1. KLaZr$_{2}$O$_{6}$ [C2/m, #12]: HSE06+BSE n at 589 nm including e–h interaction 1.915
2. Cd$_{3}$Hg$_{2}$ZnSe$_{6}$ [P3m1, #156], with the lattice vectors of Cd$_{3}$Hg$_{2}$ZnS$_{6}$: Stillinger-Weber (force field) G$_{Hill}$ 28.50 GPa, Young's modulus (Voigt–Reuss–Hill average) 76.25 GPa, C$_{11}$ 114.4 GPa, C$_{12}$ 57.66 GPa, C$_{13}$ 57.88 GPa, C$_{33}$ 129.3 GPa
3. thortveitite-type In$_{2}$Si$_{2}$O$_{7}$, under 10 GPa: HSE theoretical minimum direct band gap 5.191 eV, median optical excitation energy 13.51 eV
4. Pb2Zn2S3Te [Amm2]: SCAN0 theoretical band gap 1.70 eV
5. K2NiF4-type Sr$_{2}$SnO$_{4}$ [I4/mmm, #139], -1% [110] uniaxial strain: PET-OMAD-S (machine-learned potential) energy relative to the unstrained structure 0.680 meV per atom, uniaxial stress (tension positive) -1.474 GPa
6. AuTaF$_{6}$ [P4$_{2}$/mcm, #132]: HSE electron effective mass m* 0.77 m0
7. PbV$_{2}$O$_{6}$ [P$\bar{3}$1m, #162]: r²SCAN theoretical band gap 0.36 eV; vs experiment: PbV2O6 (Pnma): band gap 2.6 eV
8. Fe3Sn [P63/mmc], +1% biaxial strain in the (10-10) plane: TM magnetic moment 1.71 μB/atom; vs experiment: unstrained Fe3Sn (P63/mmc): saturation moment per atom 1.7 μB (single crystal, 2 K, SQUID magnetometry)
9. Zr$_{6}$C$_{2}$O [P4$_{2}$/mnm, #136]: CHGNet 0.3.0 (machine-learned potential) (remark: without LO-TO splitting) ω$_{max}$(Γ) 453 cm^-1
10. tetragonal TaRu, -1% (100) biaxial strain: r²SCAN cell parameter along the c axis 3.363 Å, density ρ 14.98 g/cm³, mean nearest-neighbour (NN) spacing 2.734 Å, minimum distance from Ru to its nearest neighbors 2.734 Å, distance from Ru to its farthest first-shell neighbor 3.363 Å, ε$_{⊥}$ (normal to the (100) plane) 1.032 %; vs experiment: unstrained TaRu (L1_0, P4/mmm): density 14.83 g/cm³; unstrained TaRu (P4/mmm): a = 3.02, c = 3.37 Å (diffraction)
11. Pb8SSe7 [P-6m2]: PET-OMat-S (machine-learned potential) formation enthalpy -0.49 eV/atom
12. Ba2AgNiSb2 [P-6m2]: GGA-PBEsol formation enthalpy -0.67 eV/atom
13. Ti$_{4}$CoCu$_{8}$Al$_{3}$ [P4/mmm, #123], under 8 GPa: PBEsol+DMFT largest lasting magnetic moment of any d shell in the paramagnetic regime 0.750 Bohr magnetons, maximum instantaneous local moment of a d shell 1.692 Bohr magnetons, mass enhancement factor 1.548
14. C$_{26}$H$_{8}$Br$_{2}$F$_{14}$N$_{2}$O$_{4}$ [P$\bar{1}$, #2]: HSE06+D3(BJ) electron effective mass m* 3.30 m0
15. ordered Hf$_{0.5}$Zr$_{0.5}$Ta$_{0.5}$Nb$_{0.5}$Sn [Ama2, #40]: PET-OMAD-S (machine-learned potential) aggregate shear-wave velocity V$_{S}$ 1.798 km s⁻¹, θ$_{D}$^el 220.6 K
16. Mn$_{2}$CoAl$_{3}$ [P4/mmm, #123], +1.5% (001) biaxial strain: GGA-PBEsol lattice constant a 2.809 Å, cell parameter along the c axis 9.379 Å, density ρ 5.605 g/cm³, mean nearest-neighbour (NN) spacing 2.507 Å, minimum distance from Mn to its nearest neighbors 2.565 Å, distance from Mn to its farthest first-shell neighbor 2.809 Å
17. Cd2IrO4 [P2/m], on the lattice of Mn2IrO4: HSE magnetic moment 0.14 μB/atom
18. CsCrTe$_{2}$ [R3m, #160], under 2 GPa: MGGAC magnetic moment 0.75 μB/atom
19. KLiPb$_{2}$S$_{3}$ [Cm, #8]: GGA-PBEsol formation enthalpy -0.79 eV/atom
20. Hf$_{3}$Pt$_{2}$NiAl$_{3}$ [P$\bar{6}$2m, #189]: r²SCAN DOS within ~0.2 eV of E$_{F}$ 0.253 states/eV per atom
21. Al$_{3}$NP$_{2}$ [P3m1, #156]: r²SCAN C$_{13}$ 58.26 GPa, C$_{33}$ 252.7 GPa, C$_{44}$ 49.64 GPa, Poisson's ratio (Hill) 0.281, Vickers hardness predicted by an empirical model 8.329 GPa, polycrystalline P-wave velocity 8.387 km s⁻¹
22. Ti$_{2}$Ta$_{5}$ [I4/mmm, #139]: PET-OMAD-S (machine-learned potential) (remark: without LO-TO splitting) ω$_{max}$(Γ) 237 cm^-1
23. PdMn$_{2}$B [Cmcm, #63]: GGA-PBEsol (remark: not the ground state) DOS within ~0.2 eV of E$_{F}$ 0.851 states/eV per atom, spin polarization around the Fermi energy 2.89 %, largest local spin magnetic moment μ$_{spin}$ 1.099 Bohr magnetons
24. Cd$_{5}$MgS$_{3}$Se$_{3}$ [P3m1, #156]: HSE06@PBE theoretical minimum direct band gap 1.732 eV
25. Ca$_{3}$Al$_{3}$Si$_{2}$TaO$_{14}$ [P321, #150]: HSE lattice constant a 8.040 Å, cell parameter along the c axis 4.916 Å, density ρ 3.996 g/cm³, mean nearest-neighbour (NN) spacing 1.791 Å; vs experiment: density 4.04 g/cm³ (langasite type, single crystal, 298 K)
26. TiMnAs [P$\bar{6}$2m, #189]: PBEsol+SOC (remark: doubtful: the run may have ended in a false, metastable or unconverged electronic or spin state) largest local spin magnetic moment μ$_{spin}$ 0.575 Bohr magnetons, maximum absolute local orbital moment 0.002 Bohr magnetons
27. NaSrTiNbO$_{6}$ [F$\bar{4}$3m, #216]: mBJ (remark: doubtful) orientationally averaged effective hole mass (harmonic average) 1.749 m0
28. MnFe7 [Fm-3m]: PBEsol+SOC DOS within ~0.2 eV of E$_{F}$ 1.260 states/eV per atom, largest local spin magnetic moment μ$_{spin}$ 3.021 Bohr magnetons, maximum absolute local orbital moment 0.067 Bohr magnetons
29. TaVMoGa4 [I-4m2]: GGA-PBEsol (remark: doubtful: the average over energy may be far from the value at the Fermi level itself, and can even change the other way) DOS within ~0.2 eV of E$_{F}$ 0.669 states/eV per atom
30. Tl$_{2}$NbBr$_{4}$I$_{2}$ [I4/mmm, #139]: GGA-PBEsol theoretical band gap 0.00 eV
31. ZrSeS [P$\bar{3}$m1, #164]: rev-vdW-DF2 (remark: doubtful: the gap is so narrow that the bands may be crossed or inverted) theoretical band gap 0.14 eV; vs experiment: ZrSeS (alloy, P-3m1): band gap 1.32 eV (optical absorption)
32. MgHg3S2Se2 [R3m]: GGA-PBEsol formation enthalpy -0.46 eV/atom